[r2SCAN meta-GGA] HgTe (P6₃mc) (remark: without LO-TO splitting): top optical phonon = 134 cm⁻¹ [experiment: HgTe (zinc blende, F-43m): highest zone-centre phonon 116 cm⁻¹ (film, 1.5 K, resonant Raman scattering)]
[r2SCAN meta-GGA] Ni2MnSi (Fm-3m): net moment = 1.1 μB per atom
[MACE-MPA-0 (machine-learned potential)] MnFeCo₂Ni₄ (Pmm2), (001) biaxial strain, ε = +1.5%: energy relative to the unstrained cell = 3.169 meV/atom, mean in-plane stress, positive in tension = 2.893 GPa
[GFN1-xTB (tight binding)] HfZr₃S₈ (P4̄m2): calculated band gap = 0.7 eV
[RPBE] Ge2HfTiO6 (Fm-3m) (remark: doubtful): hole mass (harmonic mean over directions) = 1.604 m_e
[B3PW91] Cd2SeTe (P3m1): calculated band gap = 1.2 eV
[MACE-MPA-0 (machine-learned potential)] AlGa (P4/mmm), at 2 GPa (remark: without LO-TO splitting): top optical phonon = 235 cm⁻¹
[DFT (PBEsol)] AgCuIn (Imma), constrained to the AgCuHg lattice: calculated band gap = 0.0 eV
[DFT-LDA] Ge₂Si₄C (Cm), (010) biaxial strain, ε = -1%: longest distance from Ge to its first shell of neighbours = 2.394 Å, strain normal to the (010) plane = 0.560 %
[DFT (PBEsol)] CsSnCl2Br (P4/mmm), +1% biaxial strain in the (001) plane: energy relative to the unstrained cell = 1.488 meV/atom, mean in-plane stress, positive in tension = 0.617 GPa
[DFT-LDA] InGa₂P₃ (P3m1): energy of formation = -0.3 eV per atom
[LAK] CdSnPAs (R3m), -2.4% uniaxial strain along [0001]: density of states within about 0.2 eV of the Fermi level = 0.145 states/eV per atom
[DFT (PBE)] AgGaTe2 (I-42d): volume = 32 Å³ per atom [experiment: volume 29.51 Å³/atom (diffraction)]
[TPSS] CaZnGeSb2 (P-6m2) (remark: doubtful: it includes the strain energy of another functional's geometry): energy of formation = -0.2 eV per atom
[PET-OMAD-S (machine-learned potential)] CaGe₂ (P3̄m1): lowest optical phonon at the zone centre (negative if imaginary) = 155.2 cm⁻¹
[DFT (PBEsol)] Sc₃YIn₂Al₃N₉ (P31m): energy of formation = -1.2 eV per atom